DFT results

* Ca2VSbO6 in Cmc21: DFT (r2SCAN) total magnetic moment per atom 0.00 μ_B/atom
* C4H in P-3m1: r²SCAN+rVV10 volume 5.9 Å^3/atom
* orthorhombic LuFeO3 in Pnma: r²SCAN+U calculated density 8.44 g/cm^3, E_compound − E_competing phases -11 meV per atom [observed: density 8.46 g/cm³ (single crystal, X-ray density, X-ray diffraction)]
* Lu2Si2O7 in P4_32_12: hybrid DFT (HSE06) theoretical energy gap 7.03 eV [observed: Lu2Si2O7 (C2/m): optical gap 7.15 eV (10 K, exciton peak in synchrotron VUV luminescence excitation)]
* KHf2Ta6C4Se8 in P-3m1: DFT (r2SCAN) ΔEf -1.05 eV per atom
* Cu2ReBr6 in Pnn2: r²SCAN+rVV10 ΔEf -0.37 eV per atom
* Cu4Al3Te7 in C2: DFT (r2SCAN) volume 27.1 Å^3/atom
* Na2GeSe3 in Cmc21: r²SCAN+rVV10 calculated density 3.48 g/cm^3, E_compound − E_competing phases 45 meV per atom, atomization energy per atom 3.25 eV per atom [observed: Na2GeSe3 (monoclinic, second modification): density 3.76 g/cm³ (directly measured)]
* (11-23) BiSc2SbO6 surface in R3: DFT (r2SCAN) surface energy γ 0.94 J/m²
* Sr2Ca3Si2N6 in C2/c: DFT (r2SCAN) volume 15.1 Å^3/atom
* Cs2HfO2(O2) in Cmcm: DFT (r2SCAN) calculated density 6.18 g/cm^3, E_compound − E_competing phases 73 meV per atom, atomization energy per atom 5.02 eV per atom
* PbGa8Ti7O28 in P1: hybrid DFT (HSE06) theoretical band gap including spin-orbit coupling 4.16 eV, calculated density 4.83 g/cm^3, E_compound − E_competing phases 74 meV per atom
* ordered Ga0.25Al0.75As in P-43m: DFT (r2SCAN) total magnetic moment per atom 0.00 μ_B/atom
* BiIn2O3F3 in P21/c: r²SCAN+rVV10 total magnetic moment per atom 0.00 μ_B/atom
* K2CaTaAs3 in Pnma: hybrid DFT (HSE06) theoretical energy gap 1.25 eV
* (111) bixbyite Ga2O3 surface: DFT (r2SCAN) ionization energy 7.18 eV
* (01-15) CuMgBe2AlO5 surface in R3m: DFT (r2SCAN) (remark: may be polar) surface energy γ 1.41 J/m²
* Hg2ScIn3Sn2S12 in C2/m, (112) surface: r²SCAN+rVV10 surface energy γ 0.46 J/m²
* TiVO4 in I41md, start: r²SCAN+U: G₀W₀@r²SCAN+U with spin-orbit coupling r²SCAN+U-based G₀W₀ fundamental gap including spin–orbit interaction 1.20 eV, exchange splitting of the conduction band minimum from G0W0 on top of r2SCAN+U including spin-orbit coupling 0.54 eV
* (11-21) B2AsP surface in P3m1: r²SCAN+rVV10 (remark: may be polar) surface energy γ 1.91 J/m²
* Ni(BF4)F in C2/c: r²SCAN+U+rVV10 ΔEf -2.70 eV per atom
* GaAsO4 in P2_1/c: hybrid DFT (HSE06) theoretical energy gap 3.21 eV
* Ca2MgSn2S5 in R-3m: r²SCAN+rVV10 static dielectric constant for point-charge screening 49.3
* (010) NaSn2I5 surface in Cmcm: DFT (r2SCAN) surface energy γ 0.09 J/m²